Simulation summary

B4O3N2 (Cm, monoclinic)
functional: r2SCAN meta-GGA
magnetic moment: 0.00 μB per atom

beta-Ta2N
functional: r2SCAN meta-GGA
formation energy: -1.03 eV per atom
measured: formation enthalpy -270.7 kJ/mol (298.15 K, combustion bomb calorimetry)

LiBa2Sn (Pnma)
functional: r2SCAN meta-GGA
density: 4.44 g/cm³
energy above competing phases: 70 meV/atom
cohesive energy: 2.73 eV/atom
states at Fermi level: 0.13 per eV per atom

Ca4Bi2O9 (P-3c1, trigonal)
functional: r2SCAN (on a learned potential's structures, which DFT didn't relax again where its forces were small, with any size correction from that potential's own relaxations)
migration barrier for interstitial Cu along the easiest path: 0.68 eV

Mg6Hf9N16 (P2)
functional: HSE06 hybrid DFT
volume: 11.6 Å³ per atom

HfSn3S8 (P6_3mc, hexagonal)
functional: HSE06+D3
computed least direct gap: 1.36 eV
density: 5.01 g/cm³
energy above competing phases: 50 meV/atom

AcNiGe (I4_1md, tetragonal)
functional: r2SCAN meta-GGA
magnetic moment: 0.00 μB per atom

Sr3TaO6 (P21/c)
functional: r2SCAN meta-GGA
remark: the magnetic order is undecided
largest atomic moment: 0.23 μB
magnetisation: 0.08 T
size of the spin polarisation at Fermi level: 99 %
lead of parallel spins over the best other order: 2 meV per magnetic atom

NaCu5S3 (P6_322, hexagonal)
functional: r2SCAN meta-GGA
formation energy: -0.45 eV per atom

Hf3Pt3In2Sb (Imm2, orthorhombic), neutral In vacancy defect
functional: DFT (PBEsol)
change of the net moment by a vacancy: 0.00 μB

Zr5In12Sn3 (I4/m, tetragonal)
functional: r2SCAN meta-GGA
density: 8.12 g/cm³
energy above competing phases: 23 meV/atom
cohesive energy: 3.67 eV/atom
states at Fermi level: 0.22 per eV per atom

TaNb4S4 (Pm, monoclinic), (10-1) surface plane
functional: r2SCAN meta-GGA
surface energy: 1.32 J/m²

Zn9GeF20 (C2/m, monoclinic)
functional: HSE06 hybrid DFT
magnetic moment: 0.00 μB per atom

NaTi2O2N (P-3m1, trigonal)
functional: r2SCAN meta-GGA
shear modulus: 115 GPa
Young's modulus: 283 GPa

Ni5Zn3Ga2 (C2/m)
functional: r2SCAN meta-GGA
volume: 11.7 Å³ per atom

Ca3TeSe2 (P-3m1, trigonal), (01-12) surface plane
functional: r2SCAN+rVV10
surface energy: 0.51 J/m²